Computed values

Al₃Mn₄Ta (space group P4/mmm, No. 123) by HISS -> calculated band gap 0.00 eV
AlGaRu (space group Fdd2, No. 43) by r2SCAN -> calculated band gap 0.24 eV
orthorhombic perovskite BiInO₃ (space group Pna2₁, No. 33), (1 0 0) surface, 11.9 Å slab by EV93 -> calculated band gap 2.78 eV
MgRh₄Zn₃ (space group R3̄m, No. 166), (112̄0) surface, 4.2 Å slab by HSE06 -> calculated band gap 0.00 eV
Fe₃TaV₂ (space group P4/mmm, No. 123) by HSE06 -> calculated band gap 0.00 eV
BaBi₂O₆ (space group Fddd, No. 70) by optPBE-vdW -> calculated band gap 1.31 eV [measured: BaBi2O6 (P-31m): band gap 2.6 eV (powder, 295 K, diffuse reflectance)]
AsSc₄Te₄ (space group I4/m, No. 87) by HISS -> calculated band gap 0.00 eV
Ag₄AuBa₅ (space group P4/mmm, No. 123), (1 1 0) surface, 11.3 Å slab by r²SCAN+rVV10 -> calculated band gap 0.00 eV
AuInLa₃Mg₂Pt₂ (space group Amm2, No. 38), (0 1 0) surface, 6.6 Å slab by HISS -> calculated band gap 0.00 eV
Ni₄PdPt₃ (space group P4mm, No. 99), (1 1 0) surface, 9.5 Å slab by optB88-vdW -> calculated band gap 0.00 eV
Cs2Zn2STe2 (space group C2/m), (010) surface, 11.0 Å film by HSEsol -> calculated band gap 2.75 eV
AuLaS₂ (space group C2/m, No. 12) by HSE03 -> calculated band gap 2.30 eV
Bi₂CoLa₄ (space group I4/mmm, No. 139) by HISS -> calculated band gap 0.00 eV
GaHf₂Ni₄Zn, (101̄0) surface slab, ca. 10 Å thick, outermost nickel exchanged for platinum by HSE06 -> calculated band gap 0.00 eV
Cd2HgTe3 (space group Cc), (010) surface, 6.9 Å film by HSE06 -> calculated band gap 1.95 eV
GeSeSnTe (space group Cc, No. 9), (0 1 0) surface, 8.4 Å slab by HSE06 -> calculated band gap 0.95 eV
LaYNiCu (space group F-43m) by HSE06 -> calculated band gap 0.00 eV
Nb₃Ti₇, (100) surface slab, around 13 Å in thickness, indices relative to the ordered structure's axes, outermost Ti exchanged for Zr by HSE06 -> calculated band gap 0.00 eV
OSc₃ (space group P6₃22, No. 182), (112̄0) surface, 5.6 Å slab by r2SCAN -> calculated band gap 0.00 eV
HfZrCuSi4 (space group Cmcm), (001) surface, 9.1 Å film by r²SCAN+SOC -> calculated band gap 0.00 eV
HRbS (space group P2₁/m, No. 11) by HSE06 -> calculated band gap 4.19 eV
CuPY, (112̄0) surface slab, around 8 Å in thickness, indices relative to the ordered structure's axes, outermost Cu exchanged for Ag by r2SCAN -> calculated band gap 0.00 eV
PtRh₄ (space group I4/m, No. 87), (1 1 0) surface, 8.5 Å slab by HSE06 -> calculated band gap 0.00 eV
BiLi₃O₄ (space group I4̄3m, No. 217) by HSE06 -> calculated band gap 2.92 eV
HfSi₂Ti₂ (space group P4/mbm, No. 127), (1 0 0) surface, 3.4 Å slab by HSE12s -> calculated band gap 0.00 eV
NbNiSi₂ (space group P4/nmm, No. 129), (1 0 0) surface, 7.1 Å slab by HISS -> calculated band gap 0.00 eV
CoNi₄Ru₃Si₄ (space group Pm, No. 6) by r2SCAN -> calculated band gap 0.00 eV
Al₂GaLa₂Si₃ (space group Pm, No. 6) by HSE06 -> calculated band gap 0.00 eV
Cs₂LiNaTe₂ (space group P4̄m2, No. 115) by HSE06 -> calculated band gap 3.09 eV
CdMgO₄Zn₂ (space group I4̄m2, No. 119), (1 0 0) surface, 8.8 Å slab by HSE06 -> calculated band gap 2.07 eV
BP (space group P63/mmc) by evGW0@r²SCAN -> calculated band gap 1.19 eV [measured: BP (F-43m): band gap 2.0 eV (298 K)]
Cl₆MgRbRh (space group P312, No. 149), (112̄0) surface, 12.5 Å slab by LDA -> calculated band gap 0.81 eV